Computed values

r2SCAN predicts that La3Pt2Ge5 [Cmcm] has a density of 8.66 g/cm³, an E_compound − E_competing phases of 49 meV per atom, a cohesive energy (E_coh) of 5.24 eV per atom and a total density of states (TDOS) at E_F of 0.38 per eV per atom.

r2SCAN predicts that Ba5Bi2Tl [I4/mcm, tetragonal] has an E_f of -0.88 eV per atom.

HSE06+D3 gives BiCuS2 [Pnma, orthorhombic] a calculated band gap of 1.47 eV. As measured, BiCuS2 (Pnma) has a band gap of 1.65 eV (approximate value).

DD-r²SCANH with spin-orbit coupling gives Li2O6PdTe [R3, rhombohedral] a calculated band gap of 4.29 eV.

r2SCAN predicts that B12Ca3Mg2Si2 [I4/mmm, tetragonal] has an E_f of -0.43 eV per atom.

r²SCAN+rVV10 predicts that As2Si [Cm, monoclinic] has an E_f of 0.01 eV per atom. Experiment gives As2Si (Pbam) a formation enthalpy of -11.1 kJ/mol (298 K, direct synthesis drop calorimetry).

PBE predicts that Cs4S [Pm-3m, cubic] has an E_f of -0.51 eV per atom.

r²SCAN+rVV10 gives Cu2Se4SiZn [I-42m, tetragonal] an E_f of -0.47 eV per atom.

r2SCAN predicts that HSbTi3 [P6_3/mmc, hexagonal] has a density of 6.17 g/cm³, a cohesive energy (E_coh) of 4.24 eV per atom and a total density of states (TDOS) at E_F of 0.56 per eV per atom.

r²SCAN+U gives Mg3Ni4O8 [C2/m] an average volume per atom of 9.6 Å³ per atom.

r2SCAN predicts that Cr2CuMn2O8 [Imm2, orthorhombic] (remark: the magnetic order is undecided) has a largest local moment of 2.59 Bohr magnetons, a μ_0M_s of 0.93 T and an energy of the lowest non-ferromagnetic order relative to the ferromagnetic state of 0.0 meV per magnetic atom.

PBE gives AsNi2Se [P-6m2, hexagonal] an average volume per atom of 15.0 Å³ per atom.

r²SCAN+U gives Ba2O6ReTi [Fm-3m, cubic] an average volume per atom of 13.0 Å³ per atom.

r²SCAN+rVV10 gives Nb2SeTi6 [P-62m, hexagonal] a magnetic moment per atom of 0.00 μ_B/atom.

r²SCAN+rVV10 gives CsLuS4Sn [P2_1, monoclinic] an average volume per atom of 28.3 Å³ per atom.

HSEsol gives Cs2ZnBrCl3 [Pnma] a calculated minimum direct energy gap of 5.76 eV and a density of 3.65 g/cm³.

PBE gives orthorhombic AlO3Tm a bulk modulus K of 198 GPa.

r2SCAN gives N6TaTh2V [P2_1/c, monoclinic] an average volume per atom of 12.3 Å³ per atom.

r2SCAN gives Rb2PdI4 [I4/mmm] an E_f of -1.11 eV per atom.

r2SCAN predicts that MnRuOs3 [Cmcm] has an average volume per atom of 13.6 Å³ per atom.

r²SCAN+D4 gives IRhTe [F-43m, cubic] an E_f of -0.43 eV per atom.

PBEsol+DMFT at 600 K with U = 5.9 eV, paramagnetic gives MnO4Ti2 [P4_1, tetragonal] (u: 5.9, double counting: following, kelvin: 600) a DMFT gap in the paramagnetic phase of 0.0 eV, a DMFT long-time local moment along one axis in the paramagnetic state, maximum over sites of 4.8 Bohr magnetons and a largest unscreened (instantaneous) local moment along one axis within DMFT of 4.83 Bohr magnetons.

HSE06 gives gamma-Ag2O4W [Fd-3m, cubic] a calculated band gap of 3.36 eV. When it is measured, the band gap is 3.21 eV (powder, diffuse reflectance).

HSE06+D3 predicts that AuCsO2 [Cmcm, orthorhombic] has an average volume per atom of 22.9 Å³ per atom.